A sheet of Hf1 Pt1 Se4 was studied in PET-OMat-S (machine-learned potential), where its E$_{f}$ equals -0.8 eV per atom.

tetragonal chromium niobate [I$\bar{4}$m2] was studied in LDA (remark: doubtful: it includes the strain energy of another functional's geometry), where its E$_{f}$ equals -2.6 eV per atom.

monoclinic Pt1 S2 Se2 Zr1 [Pm] was studied in rev-vdW-DF2, where its E$_{f}$ equals -0.9 eV per atom.

trigonal Ag5 Pd4 Sn3 [P3m1] was studied in PBEsol, where its E$_{f}$ equals -0.2 eV per atom.

A sheet of 3R-MoSe2 [R3m] (1 layer) was studied in r2SCAN+rVV10 (remark: doubtful: it includes the strain energy of another functional's geometry), where its E$_{f}$ equals -0.7 eV per atom.

rhombohedral Al2 Ga1 In1 O6 [R3] was studied in MACE-MPA-0 (machine-learned potential), where its E$_{f}$ equals -2.5 eV per atom.

tetragonal As1 In3 P2 [P4mm] was studied in PET-OMAD-S (machine-learned potential), where its E$_{f}$ equals 0.0 eV per atom.

Within PET-OMAD-S (machine-learned potential), monoclinic Ba3 Ge2 Pb7 [C2/m] is found to have an E$_{f}$ of -0.4 eV per atom.

Within r²SCAN, orthorhombic N3 Ti2 Zr1 [Immm] is found to have an E$_{f}$ of -1.9 eV per atom.

Within PBE+D3(BJ), trigonal Mg2 S1 Se5 Zn4 [P3m1] (remark: doubtful: it includes the strain energy of another functional's geometry) is found to have an E$_{f}$ of -0.8 eV per atom.

Within BLYP, antifluorite K2PtCl6 [Fm-3m] (remark: doubtful: it includes the strain energy of another functional's geometry) is found to have an E$_{f}$ of -1.3 eV per atom. Experiment gives it a formation enthalpy of -1259 kJ/mol (298.15 K).

Within PBE, tetragonal O9 Re2 W1 [P4/mmm] is found to have an E$_{f}$ of -1.9 eV per atom.

tetragonal Co1 Fe2 Pd1 [P4/mmm] was studied in SevenNet-l3i5 (machine-learned potential) (remark: doubtful: it relaxed to a cell whose proportions differ from the given one's by over 8%), where its E$_{f}$ equals -0.1 eV per atom.

Within PBEsol, monoclinic Hf1 Ta1 Te4 [P2/m] (remark: doubtful: it includes the strain energy of another functional's geometry) is found to have an E$_{f}$ of -0.5 eV per atom.

cubic lutetium dihydride was studied in revPBE+D3(BJ) (remark: doubtful: it includes the strain energy of another functional's geometry), where its E$_{f}$ equals -0.7 eV per atom. When it is measured, the formation enthalpy is -208 kJ/mol, or -0.719 eV/atom.

cubic Si1 Sn1 [F$\bar{4}$3m] was studied in LAK (remark: doubtful: it includes the strain energy of another functional's geometry), where its E$_{f}$ equals 0.2 eV per atom.

Within rev-vdW-DF2, NaHg [Cmcm] (remark: doubtful: it includes the strain energy of another functional's geometry) is found to have an E$_{f}$ of -0.3 eV per atom. Experiment gives it a formation enthalpy of -47.3 kJ/mol, or -0.245 eV/atom (powder, 291 K, calorimetry).

tetragonal Al2 Ni1 Ta1 [I$\bar{4}$m2] was studied in PET-OMat-S (machine-learned potential), where its E$_{f}$ equals -0.2 eV per atom.

Within MACE-MPA-0+D3(BJ) (machine-learned potential), In3GaSe4 [Cm] is found to have an E$_{f}$ of -0.5 eV per atom.

A sheet of SnPtSeS3 was studied in PBEsol, where its E$_{f}$ equals -0.4 eV per atom.

orthorhombic PZT 50/50 [Pmm2] was studied in PBEsol (remark: doubtful: it includes the strain energy of another functional's geometry), where its E$_{f}$ equals -2.4 eV per atom.

Within r²SCAN, In2Ga2AlP5 [Cm] is found to have an E$_{f}$ of -0.5 eV per atom.

orthorhombic Ge1 Nb1 Si3 Ti1 [C222] was studied in r2SCAN+D3(BJ)-ATM, where its E$_{f}$ equals -0.5 eV per atom.

Within PBE+D3(BJ), MgCd2TeS2 [Cc] (remark: doubtful: it includes the strain energy of another functional's geometry) is found to have an E$_{f}$ of -0.8 eV per atom.

Within PBEsol, monoclinic C1 Ge3 Si2 [Cm] is found to have an E$_{f}$ of 0.2 eV per atom.

monoclinic Cl8 Cu1 Fe1 Li4 [C2/m] was studied in PBEsol, where its E$_{f}$ equals -1.3 eV per atom.

YCo5 [P6/mmm] was studied in LDA, where its E$_{f}$ equals -0.1 eV per atom.

Within PBE, rhombohedral Li1 Na1 Nb1 O6 Ta1 [R3] (remark: doubtful: it includes the strain energy of another functional's geometry) is found to have an E$_{f}$ of -2.6 eV per atom.

monoclinic S4 Sn1 Ti1 [P2/m] was studied in LDA (remark: doubtful: it includes the strain energy of another functional's geometry), where its E$_{f}$ equals -0.9 eV per atom.

monoclinic Mg1 O2 Sn1 [P2$_{1}$/m] was studied in LDA (remark: doubtful: it includes the strain energy of another functional's geometry), where its E$_{f}$ equals -2.1 eV per atom.

Within PBE, trigonal S3 Ta1 Te1 W1 [P3m1] (remark: doubtful: it includes the strain energy of another functional's geometry) is found to have an E$_{f}$ of -0.7 eV per atom.

cubic O3 S1 Yb4 [Pm$\bar{3}$m] was studied in MACE-MPA-0 (machine-learned potential), where its E$_{f}$ equals -2.8 eV per atom.